Task: estimate the DFT-HSE06 result for AgAlSnS4 (I-4).
Answer: calculated direct gap E_g^dir 2.77 eV and calculated E_g (with SOC) 2.68 eV

Q: What does the Bethe-Salpeter equation (on r2SCAN's bands) give for F5 S3 Sb1 (P1)?
A: The lowest singlet exciton binding energy from the Bethe–Salpeter equation is 0.591 eV and the exciton singlet–triplet splitting is 8.3 meV.

Q: What does r2SCAN with the coupling to phonons give for ScAg2 (I4/mmm)?
A: The γ (r2SCAN) is 2.91 mJ/(mol K²).

Q: What does DFT-r2SCAN give for SnP2S6 (C2)?
A: The high-frequency dielectric constant ε_∞ is 6.05.
Experiment gives SnP2S6 (R3) an electronic permittivity of 6.645 (single crystal, in the basal plane, constant term A).

Q: What does DFT-r2SCAN give for Ba3Ni2As2H4 (I4/mmm)?
A: The net magnetization is 0.00 μB per atom.

Task: estimate the r2SCAN+U result for Co1 F4 Li2 (I4/mmm).
Answer: max. atomic moment 2.61 μ_B, magnetisation μ_0M 0.00 T and energy gain of the FM state over the most stable alternative spin configuration -39.2 meV per magnetic atom

Task: estimate the DFT-r2SCAN result for Pd3 Te2 (R32).
Answer: solar absorptance of a flat surface 41 %, −ε′/ε″ (633 nm) 0.25, reflectance R at λ = 633 nm 55 % and light transmittance τ_v of a layer of thickness 10 nm under daylight illumination 29 %

Task: estimate the phonons at Γ and the response to a field (r2SCAN) result for sulvanite-type Cu3TaSe4 (temperature: 300, bands: hse06, carriers: electrons, doping: 19).
Answer: static dielectric constant used in AMSET 6.8 and effective polar optical phonon energy 31 meV

Task: estimate the anisotropic Eliashberg theory in r2SCAN result for Ru1 Sb1 Sc1 (F-43m).
Answer: anisotropic Eliashberg T_c (r2SCAN) 13.5 K

Task: estimate the DFT-HSE06 result for F6 Ti1 Tl2 (P-3m1).
Answer: calculated direct gap E_g^dir 5.23 eV

Q: What does DFT-r2SCAN give for tetragonal PdO?
A: The net magnetization is 0.00 μB per atom.

Q: What does r2SCAN, of the electrons alone give for AcTeBr (Pmmn)?
A: The birefringence Δn is 0.370 and the refractive index is 2.200.